Calculated properties

Fe2 Ni1 (P-3m1)
functional: DFT-PBEsol
calculated band gap: 0.00 eV

C2 Ge1 Si4 Sn1 (Pm), +4.5% biaxial strain in the (100) plane, other dimensions held
functional: GFN1-xTB (tight binding)
density of states within about 0.2 eV of the Fermi level: 0.305 states/eV per atom
energy relative to the unstrained cell: 47.13 meV/atom
mean in-plane stress, positive in tension: 9.169 GPa

L12 Pt3Pb (Pm-3m)
functional: optB88-vdW
bulk modulus: 176 GPa

Ce1 O1 Te1 (P3m1)
functional: DFT-PBE
lattice constant a: 3.855 Å
lattice constant c: 17.78 Å
density: 6.175 g/cm³
mean distance to the nearest neighbour: 2.660 Å
shortest distance from O to its first shell of neighbours: 2.280 Å
longest distance from O to its first shell of neighbours: 2.370 Å

Al4 As7 Ga3 (R3m)
functional: DFT (LDA)
hole mass (harmonic mean over directions): 0.122 m_e

Ge1 Pt1 Si1 Ti1 (Pmc21), +4.5% biaxial strain in the (001) plane, other dimensions held
functional: DFT-PBEsol
remark: doubtful: it relaxed to a cell whose proportions differ from the given one's by over 8%
density of states within about 0.2 eV of the Fermi level: 0.713 states/eV per atom
energy relative to the unstrained cell: 55.99 meV/atom
mean in-plane stress, positive in tension: 11.46 GPa

Al1 Ga1 Mn1 S4, nanosheet
functional: DFT-PBE
remark: not the ground state
density of states within about 0.2 eV of the Fermi level: 0.249 states/eV per atom
spin polarisation near the Fermi level: 22.08 %
largest spin moment on one atom: 3.885 μB

Ge1 Mg2 N4 Sn1 (Pc)
functional: GLLB-SC
calculated band gap: 3.45 eV

La1 O3 Y1 (P3m1), +1.5% biaxial strain in the (10-10) plane
functional: WC
energy relative to the unstrained cell: 2.291 meV/atom
mean in-plane stress, positive in tension: 1.616 GPa

C1 Ge1 Sn2 (P3m1)
functional: PET-OMat-S (machine-learned potential)
volume: 22.7 Å³ per atom

Bi1 Sb3 Te6 (R3m), -4.5% biaxial strain in the (0001) plane
functional: CHGNet 0.3.0+D3(BJ) (machine-learned potential)
volume: 31.4 Å³ per atom

Ge2 Hf1 O8 Zr1 (Amm2), on the lattice of HfZrTi2O8
functional: DFT-PBE
calculated band gap: 0.78 eV

ZnSnO2 (P4mm)
functional: vdW-DF-cx
remark: doubtful: it includes the strain energy of another functional's geometry
formation energy: -1.21 eV per atom

Hf1 S7 Se1 Sn3 (Pm)
functional: optB88-vdW
calculated band gap: 0.00 eV

hexagonal close-packed Pd
functional: DFT-PBEsol
density of states within about 0.2 eV of the Fermi level: 2.356 states/eV per atom
mean Fermi velocity: 2.487 10⁵ m/s

Co2 Li1 Mn3 O8 (Cm)
functional: PBE+U
lattice constant a: 10.45 Å
lattice constant b: 5.833 Å
lattice constant c: 5.884 Å
β of the conventional cell: 123.8 °

C1 Hf1 N1 Nb1 (P4/mmm)
functional: DFT-PBE
formation energy: -1.13 eV per atom

Al1 In2 O6 Sc1 (P4/mmm)
functional: DFT-PBEsol
volume: 11.4 Å³ per atom

WSeTe, sheet
functional: HSE06@PBE
calculated smallest direct gap: 1.628 eV

NbWV2O8 (Pmmm)
functional: DFT-PBE
formation energy: -2.25 eV per atom

zinc-blende BP (F-43m)
functional: DFT (LDA)
remark: without LO-TO splitting
highest zone-center phonon frequency: 817 cm⁻¹
experimental value: highest zone-centre phonon = 794 cm⁻¹ (zinc blende, 300 K, Raman scattering)

Nb1 Si4 W1 (C2/m), +2.25% biaxial strain in the (100) plane
functional: DFT-PBE
density of states within about 0.2 eV of the Fermi level: 0.271 states/eV per atom
energy relative to the unstrained cell: 17.62 meV/atom
mean in-plane stress, positive in tension: 8.682 GPa

Ti3CN2 (C2/m), C2/m order
functional: DFT-PBE
formation energy: -1.53 eV per atom

Mn3IrN (Pm-3m), +0.5% biaxial strain in the (001) plane
functional: DFT-PBE
remark: doubtful
density of states within about 0.2 eV of the Fermi level: 1.336 states/eV per atom
energy relative to the unstrained cell: 1.326 meV/atom
mean in-plane stress, positive in tension: 3.204 GPa